First-principles data

At the DFT-PBEsol level, RhIn3Na4Se8 (space group R-3m) shows a conduction-band effective mass of 0.37 m_e.
At the MGGAC level, BaTlAs (space group P3m1) (remark: doubtful) shows a conduction-band effective mass of 0.56 m_e.
According to HISS, CrNa3SiCO7 (space group P21/m) has a conduction-band effective mass of 2.25 m_e.
According to DFT-r2SCAN, Sn2GeSiO8 (space group Imm2) has a conduction-band effective mass of 0.27 m_e.
According to N12, ordered Mg0.2Zn0.1Hg0.7S0.6Se0.4 (space group C2) has a conduction-band effective mass of 0.05 m_e.
According to DFT-HSE06, tetragonal TiSrO3 has a conduction-band effective mass of 0.57 m_e. In experiments on it, the electron mass is 1.5 m_e (single crystal, quantum oscillations).
At the rVV10 level, a 2D sheet of GaYI4 (space group C2/m) (3 layers) (remark: doubtful: the result may have an error that comes from the set-up or the analysis) shows a conduction-band effective mass of 0.61 m_e.
At the r2SCAN-L level, AlCd2AgS4 (space group I-42m) shows a conduction-band effective mass of 0.20 m_e.